{"compound": "CaPb4S5", "space_group": "I4/m", "method": "DFT-r2SCAN", "volume [Å³/atom]": 26.1}
{"compound": "AlB2-type HfB2", "space_group": "P6/mmm", "system": "+2% uniaxial strain along [0001]", "method": "AM05", "volume [Å³/atom]": 9.9, "observed": "unstrained HfB2 (P6/mmm): volume 9.90 Å³/atom (diffraction)"}
{"compound": "tetragonal TiNiCo2", "space_group": "P4/mmm", "method": "SCAN", "remark": "doubtful: it relaxed to a cell whose proportions differ from the given one's by over 8%", "volume [Å³/atom]": 11.5}
{"compound": "Sr5Cu", "space_group": "P4/mmm", "method": "DFT (LDA)", "volume [Å³/atom]": 37.7}
{"compound": "Sn3Ge12Pb", "space_group": "P3m1", "system": "+1% uniaxial strain along [11-20]", "method": "PET-OMat-S (machine-learned potential)", "volume [Å³/atom]": 27.6}
{"compound": "Zn3Sb2", "space_group": "C2/m", "system": "-2.4% biaxial strain in the (010) plane", "method": "DFT-r2SCAN", "volume [Å³/atom]": 24.5}
{"compound": "tetragonal BaAu2Al2", "space_group": "I4/mmm", "system": "at 0.5 GPa", "method": "DFT-PBEsol", "volume [Å³/atom]": 22.7}
{"compound": "hexagonal Zr3PtGa5", "space_group": "P-62m", "method": "DFT-PBEsol", "volume [Å³/atom]": 17.1}
{"compound": "Ga3B5N6Sb2", "space_group": "Pm", "system": "at 7.5 GPa", "method": "PET-MAD-S 1.6 (machine-learned potential)", "remark": "doubtful: it relaxed to a cell whose proportions differ from the given one's by over 8%", "volume [Å³/atom]": 11.9}
{"compound": "wurtz-stannite MgCu2SiS4", "system": "-0.5% biaxial strain in the (001) plane", "method": "DFT-HSE06", "volume [Å³/atom]": 18.8, "observed": "unstrained MgCu2SiS4 (Pmn21): volume 18.83 Å³/atom (293 K, diffraction)"}
{"compound": "tetragonal TiFe2Cd", "space_group": "P4/mmm", "method": "DFT-r2SCAN", "remark": "doubtful: it relaxed to a cell whose proportions differ from the given one's by over 8%", "volume [Å³/atom]": 15.1}
{"compound": "rhombohedral AgLaO2", "space_group": "R-3m", "method": "BLYP", "volume [Å³/atom]": 20.7}